Simulation summary

According to GGA-PBE, HoNiSb [F4̄3m] has a volume of 21.2 Å³/atom. As measured, it has a volume of 20.46 Å³/atom (diffraction).
At the r2SCAN meta-GGA level, CsH₄F₅ [I4₁/a] shows a net magnetic moment of 0.00 μB/atom.